r²SCAN+rVV10 run on NaTe3 [P-3c1] finished: average volume per atom = 32.0 Å3/atom
r²SCAN+rVV10 run on PaS8Tl3Y3 [R-3m, No. 166] finished: average volume per atom = 27.7 Å3/atom
r²SCAN run on FePt6V2 [P-62m, No. 189] finished: average volume per atom = 14.6 Å3/atom
r²SCAN+rVV10 run on K3P2PuS8 [P2_1/c, No. 14] finished: average volume per atom = 25.3 Å3/atom [lab value: volume 26.30 Å³/atom (diffraction)]
r²SCAN+U run on Ba2NdO6W [C2/m, No. 12] finished: average volume per atom = 15.7 Å3/atom
r²SCAN run on PtRhY2 [Pmc2_1, No. 26] finished: average volume per atom = 21.6 Å3/atom
r²SCAN run on CsF6Re [R-3, No. 148] finished: average volume per atom = 17.9 Å3/atom [lab value: volume 18.11 Å³/atom (diffraction)]
r²SCAN run on HPtZr [P4/nmm, No. 129] finished: average volume per atom = 13.3 Å3/atom
r²SCAN+rVV10 run on Cs4NaNp3Se8 [R-3m, No. 166] finished: average volume per atom = 33.1 Å3/atom
r²SCAN+rVV10 run on GeLa6P2S3 [C2/m, No. 12] finished: average volume per atom = 27.1 Å3/atom
r²SCAN run on half-Heusler AsMnNi finished: average volume per atom = 14.7 Å3/atom
r²SCAN run on IrY3 [Cmcm, No. 63] finished: average volume per atom = 27.3 Å3/atom
r²SCAN+rVV10 run on AuH6NaSi [P1, No. 1] finished: average volume per atom = 14.2 Å3/atom
r²SCAN run on TaCuAl2 [P4/mmm] finished: average volume per atom = 14.7 Å3/atom
r²SCAN run on InSn4Sr [F-43m, No. 216] finished: average volume per atom = 29.5 Å3/atom
r²SCAN+rVV10 run on C18H18OSi [P2_1, No. 4] finished: average volume per atom = 9.4 Å3/atom